DFT results

Pb2(BF4)F3 (space group P-1) by r2SCAN+rVV10 -> bulk modulus 42 GPa
CuSiAsS (11-20) (space group P3m1) by r2SCAN meta-GGA -> work function 4.77 eV
Al2HfSiSe4 (space group P-3m1) by HSE06 hybrid DFT -> volume 27.2 Å³ per atom
CaIrO3 (space group C2/m) by r2SCAN meta-GGA (remark: the magnetic order is undecided) -> magnetic moment 0.04 μB per atom; vs experiment: CaIrO3 (Cmcm): saturation moment per atom 0.008 μB (polycrystal, 5 K, SQUID magnetometry)
Ta5SeS (space group I4mm) by r2SCAN+rVV10 -> volume 17.8 Å³ per atom
Zn16Ge16AsN31 (space group P1) by r2SCAN meta-GGA -> density 6.07 g/cm³, energy above competing phases 43 meV/atom, cohesive energy 3.99 eV/atom
NbCu2Au15In2 (space group C2/m) by HSE06 hybrid DFT -> volume 17.4 Å³ per atom
AcCuAs2 (space group P21/m) by r2SCAN+rVV10 -> formation energy -0.96 eV per atom
ScSbSe3 (space group Fddd) by r2SCAN+rVV10 -> computed least direct gap 0.84 eV
Ni(BF4)F (space group Pnma) by r2SCAN+U+rVV10 -> largest atomic moment 1.73 μB, magnetisation 0.00 T, lead of parallel spins over the best other order -1 meV per magnetic atom
MgIn9 (space group R-3m) by r2SCAN+rVV10 -> shear modulus 4 GPa, Young's modulus 12 GPa
Cs2BaMgH6 (space group Fm-3m) by an estimate of Ce³⁺'s light (r2SCAN+U ΔSCF and a learned potential's force constants) -> estimated Stokes shift of Ce³⁺ 0.17 eV, estimated width of each of Ce³⁺'s two emission bands at 300 K 239 meV
Mg2Ti3Fe2 (space group I4/mmm) by r2SCAN meta-GGA (remark: the magnetic order is undecided) -> largest atomic moment 1.71 μB, magnetisation 0.08 T, size of the spin polarisation at Fermi level 1 %
Be2B2O5 (space group P2_1) by HSE06 hybrid DFT -> computed band gap 10.05 eV
Co2Ni2Pt (space group I4/mmm) by r2SCAN meta-GGA -> largest atomic moment 2.08 μB, magnetisation 1.13 T, size of the spin polarisation at Fermi level 55 %, lead of parallel spins over the best other order 24 meV per magnetic atom
ZnBe2O3 (310) (space group Cmc2_1) by r2SCAN meta-GGA -> surface energy 1.37 J/m²
Na5InC12(BH4)2 (space group P2_1/m) by r2SCAN+rVV10 -> bulk modulus 60 GPa
V2Tc2Si (space group I4/mmm) by r2SCAN meta-GGA -> magnetic moment 0.00 μB per atom
Ir28Zn28B (space group P3) by r2SCAN meta-GGA -> formation energy -0.20 eV per atom
CaCoO(AsO4) (space group C2/c) by r2SCAN meta-GGA -> density 4.46 g/cm³, energy above competing phases 31 meV/atom, cohesive energy 4.93 eV/atom
KPb12MoS14 (space group P1), (130) surface by r2SCAN+rVV10 -> surface energy 0.42 J/m²
Ba3ZnO4 (space group P4/mmm), (001) surface by r2SCAN meta-GGA -> surface energy 0.52 J/m²
Ni9As8 (space group Fm-3m), (310) surface, no spin by r2SCAN+rVV10 -> work function 4.75 eV
Pb(SO4)F2 (space group P2_1/c) by r2SCAN+rVV10 -> shear modulus 22 GPa, Young's modulus 57 GPa